First-principles data

At the HSE06+D3(BJ) level, InGeTe₃ (P3̄1m) shows a cell volume per atom of 30 A^3/atom.
At the vdW-DF-C09 level, the (0 0 1) face of NiIr₂ (I4/mmm) (21.6 Å film) shows an E_vac − EF of 5.6 eV.
According to DFT-r2SCAN, a Si-for-Ga substitution in GaIn₃As₄ (P3m1) (1 in 4) has a cell parameter a of 4.248 Å, a unit-cell edge length c of 13.88 Å, an average nearest-neighbor distance at the 4-coordinate dopant site of 2.471 Å and a ΔV/V (per-atom volumes) of 0.084 %.
At the TM level, Ti₂Te₃ (C2/m) (remark: doubtful: it includes the strain energy of another functional's geometry) shows an E_f of -0.7 eV atom⁻¹.
According to r2SCAN+SOC, a neutral Al antisite on the Ti site in Al₅Ti₂Zr (C2/m) (32-atom cell, from the pure elements) (remark: doubtful: it includes the strain energy of another functional's geometry) has a formation energy of 0.4 eV.
According to DFT-r2SCAN, a Fe-for-Ga substitution in Ga₂AuSe₄ (P4̄2m) (1 in 8) has a substitution energy of 1.6 eV.
According to DFT-r2SCAN, a Fe-for-Ni substitution (15-fold site) in Ni₅B₃ (Fmmm) (1 in 20) has a DOS near EF (about ±0.4 eV) of 0.478 states/eV per atom, a DOS spin polarization near EF of -3.98 %, a total spin moment ms of the cell of 1.678 Bohr magnetons and a maximum local spin moment of 2.001 Bohr magnetons.
According to DFT-HSE06, a Be-for-Ga substitution in Ga₂In₂PAs₃ (P4̄m2) (1 in 8) (remark: doubtful: it includes the strain energy of another functional's geometry) has a substitution energy of 1.2 eV.
At the DFT-r2SCAN level, the (1 0 0) face of Ga₂MoTa₂ (P4/mbm) (10.0 Å film) shows a calculated bandgap energy of 0.0 eV.
According to DFT-PBEsol, the (112̄0) face of SnInBr₃ (R3c) (4.0 Å film) has a mean nearest-neighbour (NN) spacing of 2.717 Å, a separation of the film's two opposite outermost atomic planes of 5.615 Å and a minimum atomic pair distance r_min of 2.626 Å.
At the PBEsol+SOC level, the (101) surface of U2O2Te (I4/mmm) (7.4 Å film) shows a magnetization M of 1.0 μ_B/atom.
According to r2SCAN+D3(BJ)-ATM, ZnMg₂N₂ (I4/mmm) has a calculated Eg^dir of 0.810 eV.
At the DFT-PBEsol level, a neutral Nb vacancy (site 1 of 2) in AlIrMo₄Nb₂ (Pm) (32-atom cell, from the pure elements) shows a formation energy of 3.2 eV.
At the DFT-HSE06 level, a vanadium-for-Nb substitution in a sheet of NbOBr₂ (1 in 8) shows a calculated widest DOS gap near the Fermi level EF of 1.982 eV and a calculated E_LUMO − E_HOMO of 1.982 eV.
At the DFT-HSE06 level, the (1 0 0) face of AlAuTa₂ (I4/mmm) (3.9 Å film) shows a DOS near EF (about ±0.2 eV) of 0.748 states/eV per atom.
According to PBEsol+U, a S-for-B substitution in NiB (Cmcm) (1 in 12) has a DOS near EF (about ±0.4 eV) of 0.331 states/eV per atom.
According to DFT-HSE06, the (1 0 1) face of Pt₃Sc₂Ca (P4/mmm) (12.4 Å film) has a calculated bandgap energy of 0.0 eV.
According to DFT-r2SCAN, the (112̄0) face of Hf₂MgC (R3m) (6.5 Å film) has an E_vac − EF of 3.3 eV.
According to PET-OMat-S (machine-learned potential), Pd₃FeTi₄ (P4/mmm) has a minimum optical phonon frequency ω_min at the Γ point (imaginary modes negative) of 51.44 1/cm.
According to DFT-HSE06, the (112̄0) face of VLa₂MgO₆ (R3̄) (8.3 Å film) has a mean nearest-neighbour (NN) spacing of 1.978 Å, a separation of the film's two opposite outermost atomic planes of 7.536 Å and a minimum atomic pair distance r_min of 1.726 Å.
According to DFT-HSE06, Hg₂CdMgS₄ (I4̄2m) has a cell volume per atom of 25 A^3/atom.
According to OFR2, B2 CoSi has a DOS near EF (about ±0.4 eV) of 0.597 states/eV per atom, a DOS spin polarization near EF of -56.34 % and a maximum local spin moment of 0.745 Bohr magnetons.
According to DFT-r2SCAN, the (112̄0) face of Ga₄HgAs₄S (R3m) (6.0 Å film) has a surface energy γ of 0.6 J m⁻².
According to HSE06+D3(BJ), a two-dimensional crystal of Hf₂SeTe₃ (Pm) (3 layers) (remark: doubtful) has an electron affinity of 4.8 eV.
According to rVV10, a sheet of GaS (C2/m) (1 layer) has a calculated bandgap energy of 2.1 eV. Measurements on GaS (beta-GaS, hexagonal layered, P63/mmc) find a band gap of 2.44 eV (few layers, 10.3 nm, spectroscopic imaging ellipsometry).
According to r2SCAN+rVV10, the (1 0 0) face of GaCu₂Ni₃ (Cmmm) (11.0 Å film) has an E_vac − EF of 4.9 eV.
According to DFT-HSE06, a neutral Zn vacancy (site 1 of 4) in Zn₄CdMg₂O₇ (R3m) (42-atom cell) has a calculated widest DOS gap near the Fermi level EF of 0.948 eV, a total spin moment ms of the cell of 2 Bohr magnetons and a maximum local spin moment of 0.610 Bohr magnetons.
According to HSE12s, the (100) surface of HfAu5 (C2/m) (8.8 Å film) (remark: doubtful: it includes the strain energy of another functional's geometry) has a surface energy γ of 1.1 J m⁻².
At the DFT-r2SCAN level, a neutral Cu antisite on the Au site (next to 10 Au and 2 Cu) in CuAu₈ (I4/mmm) (27-atom cell) shows a DOS near EF (about ±0.4 eV) of 0.271 states/eV per atom.
At the DFT-r2SCAN level, the (0 1 0) face of HgNaSe (C2/m) (13.4 Å film) shows a surface energy γ of 0.2 J m⁻².
According to DFT-HSE06, Ga₄In₃CdZn₄ (I4mm) (remark: doubtful: it includes the strain energy of another functional's geometry) has a formation energy referenced to the P4/nmm phases of ZnInGa and ZnCdGa of 3.860 meV per atom.
According to DFT-r2SCAN, Al₃NiCeSi (Cm) has a cell volume per atom of 17 A^3/atom.